Computed values

When BaLaAgS3 [Cmcm] ([001] axis strained uniaxially by +3%) is calculated with PBEsol+D3(BJ), the average volume per atom is 24 Å³ per atom.
When ordered LaHg0.75Zn0.25 [P4/mmm] (P = 8 GPa) is calculated with r2SCAN, the average DOS within approximately ±0.2 eV of the Fermi level is 0.866 states/eV per atom.
When Sn4AsI5 [C2/m] is calculated with PET-OMat-S (machine-learned potential), the VRH shear modulus G is 8.99 GPa, the Hill-averaged Young's modulus is 21.65 GPa, the Poisson's ratio (Voigt–Reuss–Hill average) is 0.205, the polycrystalline longitudinal elastic wave velocity vl is 2.199 km s⁻¹, the transverse acoustic velocity vT in polycrystalline form is 1.340 km s⁻¹ and the ΘD (elastic) is 129.6 K.
We ran TASK on NaInPbO4 [I-4] and found that its CBM effective mass is 0.58 mₑ.
We ran r2SCAN on LiCu2VSeS3 [Cm] and found that its average volume per atom is 22 Å³ per atom.
We ran r2SCAN on Y3AlSb4 [R3m] (remark: doubtful) and found that its directional harmonic mean hole mass ⟨1/mh*⟩⁻¹ is 0.336 mₑ.
We ran r2SCAN on InZrPd2 [P4/mmm] and found that its average DOS within approximately ±0.2 eV of the Fermi level is 0.555 states/eV per atom and its average vF is 4.027 10⁵ m/s.
We ran PET-MAD-S 1.6 (machine-learned potential) on LaAu4Ag2 [I4/mmm] and found that its lowest zone-centre optic mode frequency (negative when imaginary) is 49.24 cm-1.
When LaAl4 [I4/mmm] (on the lattice of SrAl4) is calculated with PBEsol, the average DOS within approximately ±0.2 eV of the Fermi level is 0.541 states/eV per atom.
When Ta2Co2Ir3Rh [Fmmm] is calculated with PBEsol, the ΘD (elastic) is 448.7 K.
We ran HSE12 on ScTiCuGa [P4mm] (remark: without LO-TO splitting) and found that its top zone-centre optical mode is 255 cm-1.
When LaPbSbO6 [P312] is calculated with BLYP, the low-frequency dielectric constant is 17.
We ran rVV10+SOC on MoVS2Se2 [P-6m2] and found that its average DOS within approximately ±0.2 eV of the Fermi level is 0.409 states/eV per atom, its largest local magnetic moment (spin contribution) is 0.793 μB and its maximum magnitude of the site-projected orbital moment is 0.008 μB.
We ran r2SCAN+D3(BJ) on Mg8Cu2AlZn [P422] ([001] axis strained uniaxially by -0.5%) and found that its average DOS within approximately ±0.4 eV of the Fermi level is 0.337 states/eV per atom.
We ran WC on Mg3Se2Te [Imm2] and found that its CBM effective mass is 0.18 mₑ.
When ordered Sn0.5Ge0.5O2 [Cmmm] is calculated with HSE06, the formation enthalpy is -1.7 eV atom⁻¹.
When Y2ScCu3 [P4/mmm] is calculated with r2SCAN+SOC, the average volume per atom is 19 Å³ per atom.
When Cd2SiGePAs3 [P1] (on the lattice of Zn2SiGePAs3) is calculated with r2SCAN (remark: without LO-TO splitting), the top zone-centre optical mode is 509 cm-1.
When CuAl2-type Zr2Ni is calculated with PBEsol+DMFT, the largest persistent d-electron local moment in the paramagnet is 0.044 μB, the largest instantaneous d-electron local moment is 1.039 μB and the mass enhancement m*/m is 1.049.
Experiment gives CsInTe2 (C2/c) a volume of 42.56 Å³/atom (293 K, diffraction). We ran PET-OMat-S (machine-learned potential) on CsInTe2 [I-4m2] and found that its average volume per atom is 42 Å³ per atom.
Experimentally, unstrained MnAlGe (P4/nmm) has an ordered moment of 1.4 μB (powder, for Mn, neutron diffraction). We ran r2SCAN+rVV10 on Cu2Sb-type MnAlGe [P4/nmm] (+2% uniaxial strain along [001], other dimensions held) and found that its average DOS within approximately ±0.2 eV of the Fermi level is 0.325 states/eV per atom, its spin polarisation near the Fermi level is 48.80 %, its largest local magnetic moment (spin contribution) is 2.640 μB, its strain energy is 5.013 meV per atom and its axial stress under uniaxial loading (tensile positive) is 5.092 GPa.
When Sc2AlN3 [Pmmm] is calculated with PET-OMAD-S (machine-learned potential), the VRH shear modulus G is 164.0 GPa, the Hill-averaged Young's modulus is 391.8 GPa, the Poisson's ratio (Voigt–Reuss–Hill average) is 0.195, the polycrystalline longitudinal elastic wave velocity vl is 10.07 km s⁻¹, the transverse acoustic velocity vT in polycrystalline form is 6.198 km s⁻¹ and the ΘD (elastic) is 935.7 K.
When Mg2OS [Pmmn] is calculated with r2SCAN, the average volume per atom is 14 Å³ per atom.
We ran HSE06 on Rb2SrSe2O8 [R-3m] and found that its formation enthalpy is -1.6 eV atom⁻¹.
We ran r2SCAN on ordered Ge0.25Si0.75 [R-3] ((0001) in-plane biaxial strain of +0.5%) and found that its lattice parameter along the a axis is 9.556 angstrom, its cell parameter along the c axis is 5.797 angstrom, its ρ_calc is 3.410 g/cm³, its mean distance to the closest neighbouring atom is 2.348 angstrom, its minimum distance from Si to its nearest neighbors is 2.320 angstrom and its distance from Si to its farthest first-shell neighbor is 2.456 angstrom.
When Al2Tl2OSe3 [P3m1] is calculated with HSE06, the computed band-gap energy is 0.6 eV.
We ran r2SCAN on In4AlP3Sb2 [Imm2] and found that its average volume per atom is 28 Å³ per atom.
Measurements on PbTe (Fm-3m) at ambient pressure find a static permittivity of 400. We ran PBEsol on lead telluride [P21/m] (P = 1.5 GPa) (remark: doubtful) and found that its low-frequency dielectric constant is 139.
We ran HSE06 on Rb3OI [Pm-3m] and found that its formation enthalpy is -1.2 eV atom⁻¹.
When ZrTa2W [P4/mmm] is calculated with PET-OMat-S (machine-learned potential), the formation enthalpy is 0.0 eV atom⁻¹.
When Ga4SiGe3O14 [R-3m] is calculated with MACE-MPA-0 (machine-learned potential) (remark: without LO-TO splitting), the top zone-centre optical mode is 910 cm-1.
We ran WC on Sc2InAlN4 [R-3m] (remark: doubtful: it includes the strain energy of another functional's geometry) and found that its formation enthalpy is -1.3 eV atom⁻¹.